First-principles data

In2AsP [P4/nmm] by DFT-r2SCAN → lattice parameter a 3.962 Å, c lattice constant 11.18 Å, ρ 6.351 g/cm³, nearest-neighbor distance averaged over all atoms 2.740 Å
Fe2Ni5Pd5 [Pmmm], Pmmm ordering, 67% unlike pairs by DFT-r2SCAN → net magnetic moment μ 1.0 μB/atom
CuFe2Nb3 [P4/mmm] by DFT-PBEsol (remark: doubtful: it relaxed to a cell whose proportions differ from the given one's by over 8%) → reflectance at 589 nm 56.47 %, refractive index n (λ = 589 nm) 3.485, extinction coefficient κ (λ = 589 nm) 3.451, refractive index n (λ = 193 nm) 1.046, extinction coefficient κ (λ = 193 nm) 2.432
Al5O12Y3 garnet by DFT-PBEsol → heat of formation -3.3 eV/atom; vs experiment: formation enthalpy -7177 kJ/mol (298 K, calorimetry)
PaRu2In [Fm-3m], +1.6% biaxial strain in the (001) plane, other dimensions held by PET-MAD-S 1.6 (machine-learned potential) → energy difference ΔE with respect to the unstrained lattice 9.181 meV per atom, average in-plane stress (tensile positive) 4.855 GPa
Al3Nb2Ru [P63/mmc] by DFT-r2SCAN → calculated E_gap 0.0 eV
α-ThSi2-type LaSi2 [I41/amd] by DFT-PBEsol → heat of formation -0.7 eV/atom; vs experiment: formation enthalpy -44.4 kcal/mol (298 K)
NiTa3 [Pm-3n] by SevenNet-0 (machine-learned potential) → V/N 17 Å³/atom
MoTaS2Se2 [P-6m2] by r2SCAN+D3(BJ) → lattice parameter a 3.313 Å, c lattice constant 12.58 Å, ρ 6.929 g/cm³, nearest-neighbor distance averaged over all atoms 2.496 Å, min. Ta–1NN distance 2.465 Å, maximum first-shell Ta–neighbour separation r_max 2.465 Å
Co3Ta [P63/mmc] by DFT (LDA) → calculated E_gap 0.0 eV
AlAsIn6P2Sb4 [Cm] by DFT-r2SCAN → calculated E_gap 0.2 eV
Au5Bi2CoIn2 [P3m1], under an applied pressure of 2 GPa by BEEF-vdW → V/N 23 Å³/atom